First-principles data

With MACE-MPA-0+D3(BJ) (machine-learned potential), we obtain for O4TeZn [F-43m, no. 216] a longitudinal speed of sound in a polycrystal of 4.883 km/s, a transverse speed of sound in a polycrystal of 1.525 km/s and an elastic Debye temperature of 170.9 K.
Calculations on Al2CdSe2Te2 [Ama2, no. 40] (C2 order with 50% unlike pairs) with optB88-vdW yield an electron effective mass of 0.21 electron masses.
Calculations on AsGaInP [R3m, no. 160] (+1.5% biaxial strain in the (0001) plane) with LDA yield a theoretical band gap of 0.3 eV.
With PBE, we obtain for MgPbSSe [R3m, no. 160] a volume of 28 Å³ per atom.
Calculations on In5Al3N8 [P3m1] (+0.8% biaxial strain in the (0001) plane) with PET-OMat-S (machine-learned potential) yield a volume of 14 Å³ per atom.
Calculations on Zr2Br5Cl3 [P1] (+2.4% biaxial strain in the (010) plane, other dimensions held) with LDA yield an energy relative to the unstrained cell of 3.856 meV/atom and a mean in-plane stress, positive in tension of 0.828 GPa.
Calculations on FeNiB2 [Pmc21] (+2.25% biaxial strain in the (001) plane) with PBEsol yield a lattice constant a of 3.107 Å, a lattice constant b of 3.990 Å, a lattice constant c of 5.067 Å, a density of 7.200 g/cm³, a mean distance to the nearest neighbour of 1.976 Å and a shortest distance from Ni to its first shell of neighbours of 2.094 Å.
Calculations on CSi3 [P3m1] with PBEsol yield a volume of 15 Å³ per atom.
Calculations on CdCu3S3Se [Amm2, no. 38] with PBE yield a volume of 20 Å³ per atom.
In experiments on unstrained MnPtSn (F-43m), the volume is 20.47 Å³/atom (diffraction). Calculations on C1b MnPtSn (-1% biaxial strain in the (111) plane) with SevenNet-0 (machine-learned potential) yield a volume of 20 Å³ per atom.
With SevenNet-l3i5 (machine-learned potential), we obtain for BaSrHfPbO6 [F-43m] a lowest optical phonon at the zone centre (negative if imaginary) of -141.3 cm⁻¹.
With PBE, we obtain for Ba2NbZrO6 [P4/mmm] a volume of 15 Å³ per atom.
Calculations on Heusler FeRu2Si with PBE yield a density of 9.236 g/cm³, a mean distance to the nearest neighbour of 2.556 Å, a lattice constant a of 5.903 Å and a mean distance from the Fe site to its 8 nearest neighbours of 2.556 Å.
In the lab, RuTa (P4/mmm) shows a volume of 15.79 Å³/atom (diffraction). Calculations on RuTa [R-3m, no. 166] with PBEsol yield a volume of 16 Å³ per atom.
Calculations on LuO3Y [P-3m1, no. 164] (-0.5% biaxial strain in the (0001) plane) with HSE06@PBE yield a theoretical band gap of 6.1 eV.
Experiment gives ClRb (Fm-3m) at ambient pressure a band gap of 8.3 eV. With LDA, we obtain for rock-salt ClRb (at 4.5 GPa) a theoretical smallest direct gap of 5.372 eV.
Calculations on GeSi3 [P3m1, no. 156] with GW (G0W0@PBE) yield a theoretical smallest direct gap of 1.202 eV.
With LDA, we obtain for ScZr2C3 [I4/mmm] (+3% biaxial strain in the (110) plane) a volume of 13 Å³ per atom.
Calculations on KMgSb [P4/nmm, no. 129] (-4.5% biaxial strain in the (001) plane) with PBEsol (remark: doubtful) yield a hole mass (harmonic mean over directions) of 0.456 m_e.
Experiment gives AgIn2 (I4/mcm) a volume of 22.17 Å³/atom (diffraction). Calculations on phi-AgIn2 [I4/mcm, no. 140] with PBE yield a volume of 24 Å³ per atom.
Calculations on GeRu4Si [P-6m2, no. 187] with r2SCAN yield a density of states within about 0.2 eV of the Fermi level of 0.895 states/eV per atom, a spin polarisation near the Fermi level of -48.85 % and a largest spin moment on one atom of 1.154 μB.
Calculations on CrO3V [R3c, no. 161] (+1% biaxial strain in the (0001) plane) with PBEsol yield a theoretical band gap of 0.0 eV.
Calculations on Ag3CsO2 [P-3m1, no. 164] with r2SCAN yield an electron effective mass of 1.16 electron masses.
Experiment gives ScN (Fm-3m) a bulk modulus of 221 GPa (powder, synchrotron XRD in a diamond anvil cell to 53.9 GPa). Calculations on rock-salt ScN [Fm-3m] with PBE yield a bulk modulus of 202 GPa.